GaAs (gallium arsenide) (P63/mmc, #194) was studied in r2SCAN, where its volume equals 19 Å³/atom. Experiment gives GaAs (F-43m) a volume of 22.59 Å³/atom (diffraction).
Within PET-OMat-S (machine-learned potential), Al1 Ru1 Ta1 Ti1 (Pmmm, #47) is found to have a lowest optical phonon at the zone centre (negative if imaginary) of 122.1 cm⁻¹.
Within PBE, Al2 C1 Cu1 Ge1 (P3m1, #156) is found to have a formation energy of 0.3 eV/atom.
Within PBEsol, Sr3VO4 (Pm-3m) is found to have a transverse speed of sound in a polycrystal of 3.557 km/s and an elastic Debye temperature of 476.0 K.